Formula; Space group; System; Theory; Remark; Cell volume per atom [Å³ per atom]; experiment
tetragonal BaAl₂Te₄; I422; -; rev-vdW-DF2; -; 36; BaAl2Te4 (P4/nbm): volume 34.77 Å³/atom (diffraction)
tetragonal Sr₂ZrNbO₆; P4/mmm; -; r2SCAN; -; 14; -
monoclinic RuNiSi₂; P2₁; under uniaxial strain of -1% in the [010] direction; PBEsol; -; 12; -
orthorhombic TaTiN₂; Imm2; +2% biaxial strain parallel to (010); PBEsol; -; 10; -
1T-rhodium ditelluride; P3̄m1; -; LDA; -; 23; RhTe2 (Pa-3): volume 22.27 Å³/atom (diffraction)
orthorhombic Cd₂HgCl₆; Immm; -; LDA; -; 24; -
tetragonal PZT 50/50; I4mm; -; LAK; -; 14; -
tetragonal BaH₂GeO₄; I4̄2d; under 6 GPa; PBEsol; -; 12; -
Ga5PAs4; Cm; -; GFN1-xTB (tight binding); -; 24; -
SnMgS2; I4mm; -; MACE-MPA-0+D3(BJ) (machine-learned potential); -; 21; -
TaNbC2; P-6; at 10 GPa; PBE; -; 12; -
tetragonal magnesium metastannate; P4mm; -; PBE+D3(BJ); -; 14; -
rhombohedral Rb₂EuBe₂F₈; R3̄m; -; PBE+U; -; 15; -
AlTaO4; Cmc21; -; PET-MAD-S 1.6 (machine-learned potential); doubtful: it relaxed to a cell whose proportions differ from the given one's by over 8%; 11; AlTaO4 (C2/m): volume 11.73 Å³/atom (diffraction)
orthorhombic GaAl₄P₅; Imm2; under uniaxial strain of +0.5% in the [010] direction; PET-OMat-S+D3(BJ) (machine-learned potential); -; 20; -
tetragonal BaSrHf₂O₆; P4/mmm; under uniaxial strain of -0.5% in the [001] direction; r2SCAN; -; 14; -
hexagonal silicon carbide; P6̄m2; -; LDA; -; 13; SiC (R3m): volume 10.36 Å³/atom (diffraction)
orthorhombic Pd₂NiCd; Pmm2; AFM stacking of FM (010) layers; LDA; -; 14; -
tetragonal Au₄NCl; I4̄m2; under 16 GPa; PET-OMAD-S (machine-learned potential); -; 16; -
trigonal K₃NaSe₂O₆; P3̄; -; PBEsol; -; 17; -
orthorhombic ThReB₄; Cmmm; -1% biaxial strain parallel to (001); PBEsol; -; 11; -
monoclinic Ag₃Cu₃Sn₂; Pm; under uniaxial strain of +3% in the [100] direction; PBE; -; 17; -
monoclinic TiSnPtSe₆; Cm; -; PBE+D3(BJ); -; 22; -
beta-Sn; I41/amd; -0.5% biaxial strain in the (110) plane; GFN1-xTB (tight binding); -; 22; unstrained Sn (I41/amd): volume 27.06 Å³/atom (298 K, diffraction)
HfMoC; P3m1; -; PET-OMat-S (machine-learned potential); -; 14; -
SiGe; P-6m2; -0.8% biaxial strain in the (0001) plane; r2SCAN; -; 21; -
monoclinic TiPtTe₄; P2/m; -; PBE+D3(BJ); -; 25; -
tetragonal SrFeCO₂; P4/mmm; -1.2% biaxial strain parallel to (100); SevenNet-l3i5 (machine-learned potential); -; 12; -
TaNb2N3; Immm; -; r2SCAN; -; 11; -
hexagonal YP₂; P6/mmm; -; PBEsol; -; 18; -
orthorhombic K₅RbS₆; Amm2; -; PBE; -; 32; -
Cd2SnZnO4; Amm2; at 8 GPa; MACE-MPA-0+D3(BJ) (machine-learned potential); -; 13; -